Simulation summary

We ran HSE12s+SOC on the Sr-Ir-Ni compound SrIrNi (space group Imma) (+1.6% uniaxial strain parallel to [100]) and found that its computed band gap is 0.00 eV.
When the Ta-Ni compound Ta3Ni4 (space group I4/mmm) (under biaxial strain of +1.6% in the (110) plane, other dimensions fixed) is calculated with PBEsol, the density of states within about 0.2 eV of the Fermi level is 0.520 states/eV per atom, the energy relative to the unstrained cell is 11.44 meV/atom and the mean in-plane stress, positive in tension is 8.093 GPa.
When PdS6Br2 (space group P-1) (-1% uniaxial strain parallel to [001]) is calculated with LDA, the mean electron effective mass is 1.07 electron masses.
When AgAuZnSiTe4 (space group I-4) is calculated with SCAN+rVV10, the volume is 28.6 Å³ per atom.
When Cd3Zn3SeTe5 (space group P2/m) (at 4.5 GPa) is calculated with PBEsol, the computed band gap is 0.00 eV.
When the V-Pt-Zn compound VPt3Zn2 (space group P4/mmm) (+0.8% (001) biaxial strain) is calculated with r2SCAN, the volume is 14.3 Å³ per atom.
We ran HSE06 on the Sr-Au-Al compound SrAu2Al2 (space group P4/nmm) and found that its bulk modulus is 78 GPa.
When the iron tin sulfide Fe3SnS2 (space group P63/mmc) is calculated with LDA, the formation energy is -0.04 eV per atom.
When WMo2S2Se4 (space group Cm) (-2.4% biaxial strain in the (001) plane) is calculated with HSE06+D3, the computed smallest direct gap is 1.938 eV, the energy relative to the unstrained cell is 9.479 meV/atom and the mean in-plane stress, positive in tension is -3.511 GPa.
When the lithium vanadium selenide LiVSe2 (space group P-3m1) (at a pressure of 4 GPa) is calculated with PBEsol, the density of states within about 0.2 eV of the Fermi level is 0.994 states/eV per atom, the mean Fermi velocity is 1.278 10⁵ m/s, the spin polarisation near the Fermi level is 90.86 %, the elastic constant C11 is 78.28 GPa, the elastic constant C12 is 83.21 GPa and the elastic constant C13 is 48.18 GPa.
We ran r2SCAN on ZnCN2 (space group R-3m) and found that its volume is 10.6 Å³ per atom. Experiment gives ZnCN2 (I-42d) a volume of 13.16 Å³/atom (293 K, diffraction).
We ran r2SCAN on SnSiO4 (space group F-43m) and found that its volume is 22.3 Å³ per atom.
We ran SevenNet-0 (machine-learned potential) on Mg2CdZn2O5 (space group I-4m2) and found that its formation energy is -1.84 eV per atom.
When ScGaO3 (space group C2/c) is calculated with SCAN+rVV10 (remark: doubtful: it includes the strain energy of another functional's geometry), the formation energy is -3.05 eV per atom.
When C18H8B2N4O4 (space group P-1) (at a pressure of 3 GPa) is calculated with rVV10, the lowest optical phonon at the zone centre (negative if imaginary) is 40.72 cm⁻¹.
When the magnesium zinc oxide MgZn3O4 (space group Pmc21) is calculated with LDA, the computed band gap is 1.26 eV. Experiment gives Mg0.25Zn0.75O (alloy, wurtzite, P63mc) a band gap of 3.8 eV (film, 300 K, optical absorption).